Computed values

r²SCAN0 gives ZrSiO4 (space group I41/amd) a polycrystalline shear modulus G of 113 GPa, a Young's modulus of a randomly oriented polycrystal of 294 GPa, an isotropic Poisson's ratio of 0.297, an elastic stiffness constant C11 of 446 GPa, an elastic stiffness constant C12 of 70.9 GPa and an elastic stiffness constant C13 of 163 GPa. As measured, it has a shear modulus of 109.3 GPa (single crystal, 295 K, Voigt-Reuss-Hill average of measured adiabatic elastic constants), a Young's modulus of 230 GPa (zircon, 298 K, approximate), a Poisson's ratio of 0.25 (zircon, 298 K), a C11 of 423.7 GPa (zircon, single crystal, set iii of three), a C12 of 70.3 GPa (ultrasonic pulse superposition and phase comparison) and a C13 of 154.2 GPa (zircon, single crystal, 298 K).
MS2 predicts that chalcopyrite CuGaSe2 has a polycrystalline shear modulus G of 30.8 GPa, a Young's modulus of a randomly oriented polycrystal of 80.5 GPa, an isotropic Poisson's ratio of 0.306, an elastic stiffness constant C11 of 94.5 GPa, an elastic stiffness constant C12 of 55.8 GPa and an elastic stiffness constant C13 of 56.5 GPa.
MS2 gives N2O6Sr (space group Pa-3) a polycrystalline shear modulus G of 13.3 GPa, a Young's modulus of a randomly oriented polycrystal of 35.3 GPa, an isotropic Poisson's ratio of 0.331, an elastic stiffness constant C11 of 45.8 GPa, an elastic stiffness constant C12 of 29.5 GPa and an elastic stiffness constant C13 of 29.5 GPa. As measured, N2O6Sr (Pa-3) has a shear modulus of 13.8 GPa (298 K, Hill average of single-crystal elastic constants), a Young's modulus of 30.9 GPa (293 K, Hill average of single-crystal elastic constants), a Poisson's ratio of 0.302 (298 K, Hill average of single-crystal elastic constants), a C11 of 42.55 GPa (cubic, single crystal, 293 K) and a C12 of 29.21 GPa (293 K, ultrasonic).
r²SCAN+rVV10 predicts that ErO4V (space group I4_1/amd) has a polycrystalline shear modulus G of 57.9 GPa, a Young's modulus of a randomly oriented polycrystal of 155 GPa, an isotropic Poisson's ratio of 0.334, an elastic stiffness constant C11 of 286 GPa, an elastic stiffness constant C12 of 58.0 GPa and an elastic stiffness constant C13 of 95.7 GPa. Measurements on it find a C11 of 256.6 GPa (Brillouin scattering), a C12 of 53 GPa (Brillouin scattering) and a C13 of 79 GPa (Brillouin scattering).
HSE06+D3 gives wurtzite SZn a polycrystalline shear modulus G of 34.2 GPa, a Young's modulus of a randomly oriented polycrystal of 90.0 GPa, an isotropic Poisson's ratio of 0.316, an elastic stiffness constant C11 of 130 GPa, an elastic stiffness constant C12 of 63.3 GPa and an elastic stiffness constant C13 of 48.7 GPa. When it is measured, the shear modulus is 33.3 GPa (single crystal), the Young's modulus is 87.3 GPa (single crystal), the Poisson's ratio is 0.31 (single crystal), the C11 is 124 GPa (single crystal, ultrasonic), the C12 is 59 GPa (single crystal, ultrasonic) and the C13 is 50.9 GPa.
AM05 predicts that CeOs4P12 (space group Im-3) has a polycrystalline shear modulus G of 125 GPa, a Young's modulus of a randomly oriented polycrystal of 310 GPa, an isotropic Poisson's ratio of 0.235, an elastic stiffness constant C11 of 368 GPa, an elastic stiffness constant C12 of 108 GPa and an elastic stiffness constant C13 of 108 GPa.
HSEsol predicts that diopside (CaMgO6Si2) has a polycrystalline shear modulus G of 72.8 GPa, a Young's modulus of a randomly oriented polycrystal of 181 GPa, an isotropic Poisson's ratio of 0.240, an elastic stiffness constant C11 of 215 GPa, an elastic stiffness constant C12 of 76.2 GPa and an elastic stiffness constant C13 of 60.5 GPa. When CaMgO6Si2 (C2/c) is measured, the shear modulus is 72.7 GPa (Brillouin scattering), the Young's modulus is 160.3 GPa (diopside, isotropic mean value for mineral) and the Poisson's ratio is 0.25 (diopside, isotropic Voigt-Reuss-Hill average from single-crystal elastic constants).
r²SCAN+D3 predicts that YAlO3 (space group Pnma) has a polycrystalline shear modulus G of 128 GPa, a Young's modulus of a randomly oriented polycrystal of 321 GPa, an isotropic Poisson's ratio of 0.250, an elastic stiffness constant C11 of 322 GPa, an elastic stiffness constant C12 of 138 GPa and an elastic stiffness constant C13 of 135 GPa.
vdW-DF-cx gives perovskite F3KZn (space group Pm-3m) a polycrystalline shear modulus G of 37.1 GPa, a Young's modulus of a randomly oriented polycrystal of 95.7 GPa, an isotropic Poisson's ratio of 0.291, an elastic stiffness constant C11 of 132 GPa, an elastic stiffness constant C12 of 48.3 GPa and an elastic stiffness constant C13 of 48.3 GPa. As measured, it has a shear modulus of 39.2 GPa (perovskite, 295 K, Hill average of measured single-crystal constants, ultrasonic pulse), a Poisson's ratio of 0.289 (perovskite, 295 K, Hill average of measured single-crystal constants, ultrasonic pulse), a C11 of 134.5 GPa and a C12 of 52.7 GPa.
optB88-vdW gives NaOsO3 (space group Pnma) a polycrystalline shear modulus G of 90.7 GPa, a Young's modulus of a randomly oriented polycrystal of 228 GPa, an isotropic Poisson's ratio of 0.260, an elastic stiffness constant C11 of 280 GPa, an elastic stiffness constant C12 of 72.4 GPa and an elastic stiffness constant C13 of 144 GPa.
rVV10 predicts that orthorhombic AsCr has a polycrystalline shear modulus G of 64.8 GPa, a Young's modulus of a randomly oriented polycrystal of 154 GPa, an isotropic Poisson's ratio of 0.187, an elastic stiffness constant C11 of 156 GPa, an elastic stiffness constant C12 of 59.4 GPa and an elastic stiffness constant C13 of 59.8 GPa.
r²SCANh predicts that hexagonal CdS has a polycrystalline shear modulus G of 17.3 GPa, a Young's modulus of a randomly oriented polycrystal of 47.5 GPa, an isotropic Poisson's ratio of 0.372, an elastic stiffness constant C11 of 86.4 GPa, an elastic stiffness constant C12 of 53.3 GPa and an elastic stiffness constant C13 of 45.7 GPa. In the lab, it shows a shear modulus of 15 GPa, a Young's modulus of 45 GPa, a Poisson's ratio of 0.38, a C11 of 90.7 GPa, a C12 of 52.12 GPa (hexagonal, single crystal) and a C13 of 46.2 GPa (hexagonal, single crystal).
revTPSS gives LaB6 (space group Pm-3m) a polycrystalline shear modulus G of 136 GPa, a Young's modulus of a randomly oriented polycrystal of 326 GPa, an isotropic Poisson's ratio of 0.198, an elastic stiffness constant C11 of 489 GPa, an elastic stiffness constant C12 of 25.8 GPa and an elastic stiffness constant C13 of 25.8 GPa. As measured, it has a Young's modulus of 478.56 GPa (293 K), a Poisson's ratio of 0.2, a C11 of 453.3 GPa (single crystal, 300 K, sound velocity) and a C12 of 18 GPa (single crystal, 200 K, ultrasonic).
BEEF-vdW predicts that orthorhombic Ni2Si has a polycrystalline shear modulus G of 61.0 GPa, a Young's modulus of a randomly oriented polycrystal of 165 GPa, an isotropic Poisson's ratio of 0.352, an elastic stiffness constant C11 of 207 GPa, an elastic stiffness constant C12 of 144 GPa and an elastic stiffness constant C13 of 139 GPa. Measurements on it find a Young's modulus of 160.88 GPa.
revTPSS gives Cr3Si-type Mo3Si a polycrystalline shear modulus G of 144 GPa, a Young's modulus of a randomly oriented polycrystal of 367 GPa, an isotropic Poisson's ratio of 0.273, an elastic stiffness constant C11 of 514 GPa, an elastic stiffness constant C12 of 148 GPa and an elastic stiffness constant C13 of 148 GPa. Measurements on it find a Young's modulus of 295 GPa (A15) and a C11 of 505 GPa (single crystal, nanoindentation).
MS2 predicts that O4SeTl2 (space group Pnma) (remark: it relaxed far from the starting structure) has a polycrystalline shear modulus G of 7.94 GPa, a Young's modulus of a randomly oriented polycrystal of 21.7 GPa, an isotropic Poisson's ratio of 0.370, an elastic stiffness constant C11 of 42.8 GPa, an elastic stiffness constant C12 of 18.8 GPa and an elastic stiffness constant C13 of 22.5 GPa.
DFT (PBEsol) predicts that rock-salt OSr has a polycrystalline shear modulus G of 59.6 GPa, a Young's modulus of a randomly oriented polycrystal of 148 GPa, an isotropic Poisson's ratio of 0.238, an elastic stiffness constant C11 of 184 GPa, an elastic stiffness constant C12 of 48.9 GPa and an elastic stiffness constant C13 of 48.9 GPa. Experiment gives OSr (Fm-3m) a shear modulus of 58.7 GPa, a Young's modulus of 143 GPa (cubic, polycrystal, 293 K), a Poisson's ratio of 0.212 (300 K, Hill average of single-crystal elastic constants), a C11 of 160.1 GPa (cubic, single crystal, 300 K) and a C12 of 45 GPa (NaCl type, single crystal, 298 K).
SCAN gives AlB2-type B2Sc (space group P6/mmm) a polycrystalline shear modulus G of 206 GPa, a Young's modulus of a randomly oriented polycrystal of 460 GPa, an isotropic Poisson's ratio of 0.115, an elastic stiffness constant C11 of 522 GPa, an elastic stiffness constant C12 of 48.5 GPa and an elastic stiffness constant C13 of 65.5 GPa. As measured, it has a Young's modulus of 480 GPa (experiment quoted from Levchenko et al.).
optB88-vdW gives 1T-Se2Ti a polycrystalline shear modulus G of 23.6 GPa, a Young's modulus of a randomly oriented polycrystal of 58.1 GPa, an isotropic Poisson's ratio of 0.234, an elastic stiffness constant C11 of 110 GPa, an elastic stiffness constant C12 of 25.3 GPa and an elastic stiffness constant C13 of 15.4 GPa. Experimentally, it has a C11 of 120 GPa and a C12 of 42 GPa (trigonal, single crystal, inelastic neutron scattering).
DFT-LDA predicts that rock-salt SrTe (space group Fm-3m) has a polycrystalline shear modulus G of 23.7 GPa, a Young's modulus of a randomly oriented polycrystal of 59.1 GPa, an isotropic Poisson's ratio of 0.249, an elastic stiffness constant C11 of 96.4 GPa, an elastic stiffness constant C12 of 10.6 GPa and an elastic stiffness constant C13 of 10.6 GPa.
MS2 predicts that alpha-Bi2Mg3 (space group P-3m1) has a polycrystalline shear modulus G of 16.2 GPa, a Young's modulus of a randomly oriented polycrystal of 43.0 GPa, an isotropic Poisson's ratio of 0.324, an elastic stiffness constant C11 of 64.4 GPa, an elastic stiffness constant C12 of 35.5 GPa and an elastic stiffness constant C13 of 23.6 GPa. As measured, it has a shear modulus of 13.4 GPa (resonant ultrasound spectroscopy) and a Young's modulus of 36 GPa (by resonant ultrasound spectroscopy).
rev-vdW-DF2 gives B6Eu (space group Pm-3m) a polycrystalline shear modulus G of 107 GPa, a Young's modulus of a randomly oriented polycrystal of 263 GPa, an isotropic Poisson's ratio of 0.222, an elastic stiffness constant C11 of 445 GPa, an elastic stiffness constant C12 of 14.1 GPa and an elastic stiffness constant C13 of 14.1 GPa. Experiment gives B6Eu (Pm-3m) a C11 of 415 GPa (single crystal, 200 K, ultrasonic) and a C12 of 42 GPa (single crystal, 200 K, ultrasonic).
DFT (PBEsol) predicts that CsCl-type TmZn has a polycrystalline shear modulus G of 36.9 GPa, a Young's modulus of a randomly oriented polycrystal of 94.6 GPa, an isotropic Poisson's ratio of 0.283, an elastic stiffness constant C11 of 103 GPa, an elastic stiffness constant C12 of 57.6 GPa and an elastic stiffness constant C13 of 57.6 GPa. Experimentally, it has a shear modulus of 38.1 GPa (single crystal, 300 K, Hill average of measured single-crystal elastic constants), a Young's modulus of 97 GPa (single crystal, 300 K, Hill average of measured single-crystal elastic constants), a Poisson's ratio of 0.27 (single crystal, 300 K, Hill average of measured single-crystal elastic constants), a C11 of 103 GPa (300 K) and a C12 of 55.2 GPa (at 300 K).
r2SCAN meta-GGA gives cubanite (CuFe2S3) a polycrystalline shear modulus G of 25.4 GPa, a Young's modulus of a randomly oriented polycrystal of 67.9 GPa, an isotropic Poisson's ratio of 0.338, an elastic stiffness constant C11 of 113 GPa, an elastic stiffness constant C12 of 46.0 GPa and an elastic stiffness constant C13 of 48.3 GPa.